1. Ti3VPt2Si3 (P3m1, no. 156): DFT-r2SCAN mass density 7.278 g/cm^3, average nearest-neighbor distance 2.494 Å, unit-cell edge length a 4.000 Å, c lattice constant 11.02 Å, average distance from the V site to its 8 nearest neighbors 2.573 Å
2. Cr3GaC2 (P63/mmc): DFT-PBEsol formation energy from the elements -0.13 eV/atom
3. SrIn2SnO6 (R-3, no. 148): DSH calculated lowest direct bandgap 5.360 eV
4. CaPdP (P63/mmc, no. 194), +1% biaxial strain parallel to (10-10): DFT-r2SCAN mean density of states in a window of roughly ±0.2 eV centred on EF 0.560 states/eV per atom, elastic strain energy 1.640 meV per atom, mean in-plane stress (negative in compression) 1.386 GPa
5. PbSn2ZnTe4 (P4mm, no. 99): PET-OMAD-S (machine-learned potential) wavenumber of the lowest-lying optical phonon at the Brillouin zone centre (negative if imaginary) -77.16 cm-1
6. ordered GaP0.8Sb0.2 (R3m, no. 160): PET-OMat-S (machine-learned potential) wavenumber of the lowest-lying optical phonon at the Brillouin zone centre (negative if imaginary) 42.84 cm-1
7. CaAu4In2 (I4/mmm, no. 139): DFT-PBEsol formation energy from the elements -0.43 eV/atom
8. InGa2NAs2 (P3m1, no. 156): PET-OMat-S (machine-learned potential) K0 63 GPa
9. cubic LaAlO3: DFT-HSE06 calculated lowest direct bandgap 5.051 eV [expt.: LaAlO3 (perovskite, R-3c): band gap 5.6 eV]
10. In5GaSb6 (P3m1): PET-OMAD-S+D3(BJ) (machine-learned potential) formation energy from the elements 0.01 eV/atom
11. ordered Ba0.5Ca0.5Pb2 (Pnma, no. 62), +4.5% biaxial strain in (010), no Poisson relaxation: DFT-r2SCAN mean density of states in a window of roughly ±0.4 eV centred on EF 0.504 states/eV per atom, elastic strain energy 28.33 meV per atom, mean in-plane stress (negative in compression) 2.533 GPa
12. MgPd5Hg2 (I4/mmm, no. 139): DFT (LDA) (remark: doubtful: it includes the strain energy of another functional's geometry) formation energy from the elements -0.36 eV/atom
13. FeCSi (C2/m, no. 12), opposite spins on successive (010) layers: DFT-r2SCAN max. atomic spin moment ms 0.982 μB, energy relative to the ferromagnetically initialized state -26.62 meV per Fe atom
14. 4H-GeC (P63mc, no. 186), uniaxial [0001] strain of -4.5%: r²SCAN+D3(BJ)-ATM conduction-band effective mass 0.33 m_e
15. C7H5BrSe2 (P21, no. 4): r²SCAN+D3(BJ) mean atomic volume 14.2 Å^3/atom
16. PbMn5S6 (P3m1, no. 156): DFT-PBEsol mean density of states in a window of roughly ±0.4 eV centred on EF 0.553 states/eV per atom, DOS spin polarization near EF -21.79 %, max. atomic spin moment ms 4.126 μB
17. CoPtPd2Si5 (P3m1, no. 156): HSEsol+SOC mean atomic volume 14.8 Å^3/atom
18. La3Si4Sn2 (C2/m, no. 12): DFT-PBEsol mean atomic volume 23.9 Å^3/atom
19. A-type Tb2O3, -1% biaxial strain parallel to (0001): DFT-r2SCAN mean atomic volume 13.8 Å^3/atom [expt.: unstrained Tb2O3 (C2/m): volume 14.19 Å³/atom (diffraction)]
20. Pb4Ge3Sn (Amm2), at 1 GPa: GAM mean atomic volume 36.8 Å^3/atom
21. AgTeS2 (Pmn21), +2% biaxial strain in the (010) plane: DFT-r2SCAN elastic strain energy 2.549 meV per atom, mean in-plane stress (negative in compression) 0.786 GPa
22. Ru7Ni (Fm-3m, no. 225): DFT-r2SCAN (remark: without LO-TO splitting) top zone-centre optical mode 206 cm-1
23. C24H12Cl6 (P-1, no. 2): HSE06+D3(BJ) (remark: doubtful) mh* (harmonic average over directions) 3.774 m_e
24. TiCuB (P-3m1, no. 164), +3% biaxial strain parallel to (0001): DFT-HSE06 (remark: doubtful: the average over energy may be far from the value at the Fermi level itself, and can even change the other way) mean density of states in a window of roughly ±0.2 eV centred on EF 0.278 states/eV per atom
25. C6H12N2O4 (P-1, no. 2): r²SCAN+D3(BJ) calculated E_gap 3.41 eV
26. Sc4SnBiTe2 (P2/m, no. 10): DFT-r2SCAN average distance from the Bi site to its 6 nearest neighbors 2.954 Å
27. Ti2Mo8AlNi (P-1, no. 2): DFT-PBEsol (remark: without LO-TO splitting) top zone-centre optical mode 347 cm-1
28. NbAu (Pnma, no. 62): DFT-r2SCAN K0 190 GPa
29. MnSe (P63/mmc), spins up-down-up-down: DFT-PBEsol average nearest-neighbor distance 2.589 Å
30. ordered Ga0.5Al0.5P0.5Sb0.5 (P3m1, no. 156): DFT-PBEsol mean atomic volume 24.5 Å^3/atom
31. RuMn2Al3 (P4/mmm, no. 123): PBEsol+DMFT highest long-lived on-site d-electron moment in the paramagnetic (PM) phase 2.254 μB, largest unscreened (instantaneous) d-shell local moment 2.748 μB
32. Ba2RhPdSn4 (Amm2, no. 38): PBEsol+DMFT highest long-lived on-site d-electron moment in the paramagnetic (PM) phase 0.052 μB, largest unscreened (instantaneous) d-shell local moment 1.095 μB, QP mass enhancement 1.023